- InScZnO₄ (R3m, no. 160), (11-20) surface, 8.5 Å film: DFT (r2SCAN) computed energy gap 2.39 eV
- Ti₂GeSi₃ (C2, no. 5), (100) surface, 4.2 Å film: DFT-PBEsol electron work function 4.30 eV
- BaSrZnTeO6 (F-43m): MACE-MPA-0 (machine-learned potential) GH 50.90 GPa, polycrystalline Young's modulus (Hill) 132.0 GPa, largest normal-mode wavenumber at the simulation cell's Brillouin-zone center 676.8 cm⁻¹, Hill-averaged Poisson ratio 0.297, isotropic aggregate VP 5.320 km s⁻¹, shear sound speed (polycrystalline) 2.860 km s⁻¹
- Si₄C₃Ge (Cm, no. 8), (010) surface, 4.8 Å film: DFT-PBEsol (remark: doubtful: it includes the strain energy of another functional's geometry) surface energy 1.48 J m-2
- GeSiO4 (Cmmm): DFT-PBEsol computed energy gap 3.12 eV
- RuNiAl₆ (P-6m2, no. 187), manganese atom occupying a ruthenium lattice site, 1 in 4: DFT (LDA) a-axis lattice constant 4.158 Å, unit-cell edge length c 7.627 Å, average distance from the dopant site to its 11 nearest neighbors 2.564 Å, volume change per atom -0.901 %
- PbSnSSe (R3m, no. 160), (11-20) surface, 8.5 Å film: optB88-vdW electron affinity 3.75 eV
- GaAl₂As₃ (P3m1, no. 156): SCAN computed energy gap 1.47 eV
- monoclinic gallium oxide, (100) surface, 6.0 Å film: vdW-DF2 computed energy gap 2.12 eV [measured: bulk Ga2O3 (β, C2/m): optical gap 4.7 eV (single crystal, (100) face, UV transmission)]
- In₂Ga₃AlSb₆ (Pm, no. 6): SevenNet-0 (machine-learned potential) bulk elastic modulus 39 GPa
- NiCu₂, (010)-oriented film, about 11 Å thick: WC N(E) within ~0.2 eV of EF 0.776 states/eV per atom
- InGaSbAs (R3m, no. 160), (11-20) surface, 4.3 Å film: PET-OMat-S+D3(BJ) (machine-learned potential) surface energy 0.57 J m-2
- HfPt₂S₆ (P-31m, no. 162), two-dimensional crystal, 2 layers: PBE+D3(BJ) electron effective mass m* 1.00 m₀
- C40 niobium disilicide: RPBE (remark: doubtful: it includes the strain energy of another functional's geometry) formation enthalpy -0.53 eV/atom [measured: formation enthalpy -32.1 kcal/mol (298 K)]
- Ga₅As₄Sb (Cm, no. 8), neutral missing arsenic atom (site 4 of 4), 30-atom cell: DFT (LDA) average outward relaxation of the first-neighbor shell around the defect -0.364 Å, maximum host-atom displacement 0.621 Å
- InGa₂As₃ (Imm2, no. 44), (100) surface, 6.1 Å film: PBE0@PBE ionisation energy 5.67 eV
- Ca₂InN (P2₁/m, no. 11), oxygen atom occupying a nitrogen lattice site, 1 in 8: DFT (r2SCAN) substitution energy -4.49 eV
- CdHgZn₂S₄ (P3m1, no. 156), (11-20) surface, 4.0 Å film: GLLB-SC computed energy gap 3.79 eV
- tungsten disulfide (WS₂) (P6₃/mmc, no. 194), two-dimensional crystal, 5 layers: r2SCAN+rVV10 ionisation energy 5.35 eV [measured: WS2 (R3m): ionisation energy 5.74 eV (film, 1 layer)]
- Hg₂P₃Cl (C2/c, no. 15), (001) surface, 11.2 Å film: DFT-PBEsol computed minimum direct band gap 0.404 eV
- Sc₃InN (P4/mmm, no. 123), oxygen atom occupying a nitrogen lattice site, under -0.5% of biaxial strain in the (001) plane, 25% O: MS2 N(E) within ~0.4 eV of EF 0.505 states/eV per atom
- indium bismuthide (InBi) (P4/nmm, no. 129): DFT-PBE a-axis lattice constant 4.961 Å, unit-cell edge length c 5.088 Å, calculated density 8.588 g/cm^3, mean distance to the closest neighbouring atom 3.158 Å, minimum distance between any two atoms 3.158 Å [measured: a = 5.015, c = 4.78 Å]
- IrSb3 (Im-3), neutral Sb vacancy, 32-atom cell, Sb-rich: DFT (r2SCAN) defect formation energy 3.87 eV
- TaWMoS₆ (Cm, no. 8): rVV10 computed energy gap 0.00 eV
- AlInO₃ (R3c, no. 161), neutral missing indium atom, 40-atom cell, from the pure elements: DFT (r2SCAN) defect formation energy 8.59 eV
- TiWC₂ (R-3m, no. 166), boron atom occupying a carbon lattice site, 1 in 26: DFT (LDA) substitution energy 0.09 eV
- Ti₂TaNiPd₂Ge₃ (Amm2, no. 38): PET-OMat-S (machine-learned potential) shear sound speed (polycrystalline) 2.502 km s⁻¹, Debye temperature from elastic wave velocities 336.8 K
- Ge₅Si₂C (P3m1, no. 156), (11-20) surface, 3.8 Å film: DFT (LDA) computed minimum direct band gap 0.485 eV
- calcium plumbate (Ca₂PbO₄) (Pbam, no. 55), neutral missing calcium atom, 28-atom cell: DFT (r2SCAN) total spin moment ms of the cell 2 μ_B, maximum spin magnetic moment on a single atom 0.567 μ_B
- Y₄MgZnSe₈ (F-43m, no. 216): DFT-PBE electron effective mass m* 0.23 m₀
- SnSiC₂ (R3m, no. 160), (11-20) surface, 10.0 Å film: DFT-PBEsol ionisation energy 5.06 eV
- aluminum oxychloride (AlOCl) (Pmmn, no. 59), two-dimensional crystal, 3 layers: r2SCAN+D3(BJ) cleaving energy 0.25 J m-2